MACE-MPA-0 (machine-learned potential) run on Al2Ga2O8Sn [No. 12] finished: lowest q = 0 optical phonon frequency ν_opt (minus sign if imaginary) = 122.1 cm-1
PBE run on HgTe [F-43m] finished: cell volume per atom = 36.9 Å³/atom; vs observed: volume = 34.01 Å³/atom (diffraction)
LDA run on Ca3CrN3 [No. 176], at 5 GPa finished: net magnetic moment μ = 0.00 μ_B/atom
PBEsol run on RhIr2 [P-3m1], on the lattice of RhCo2 finished: density of electronic states g(E) within roughly 0.2 eV on either side of the Fermi level = 0.799 states/eV per atom, Fermi-surface average of vF = 7.435 10⁵ m/s
MACE-MPA-0 (machine-learned potential) run on LaGdB12 [Fm-3m], +1% uniaxial strain along [110] finished: E_strain = 0.602 meV atom⁻¹, uniaxial normal stress (compression negative) = 1.893 GPa
EAM (force field) run on Al3Cu [No. 221] finished: Debye temperature from elastic wave velocities = 430.4 K
r²SCAN+rVV10 run on ordered TiS0.5Se1.5 [No. 156] finished: density of electronic states g(E) within roughly 0.4 eV on either side of the Fermi level = 0.249 states/eV per atom
r²SCAN run on Al2BaO6Zr [No. 123] finished: crystallographic density Dx = 6.007 g/cm^3, average nearest-neighbor distance ⟨dNN⟩ = 1.998 angstrom, cell length a = 3.744 angstrom, lattice constant c = 7.463 angstrom, average of the 12 shortest interatomic distances from the Zr site = 2.519 angstrom
PBE+U run on BaF6LiV [No. 163] finished: cell volume per atom = 15.6 Å³/atom
PBEsol run on GeSiO4 [Cmmm], +1.12% shear strain between [001] and [100] (remark: without LO-TO splitting) finished: highest-frequency Γ mode without LO–TO splitting = 871 cm-1
PET-OMat-S (machine-learned potential) run on Hf2MoN5Ti2 [No. 107] finished: ΔHf = -1.47 eV atom⁻¹
r²SCAN run on ordered NiGe0.25Si0.75 [No. 6] finished: density of electronic states g(E) within roughly 0.2 eV on either side of the Fermi level = 0.280 states/eV per atom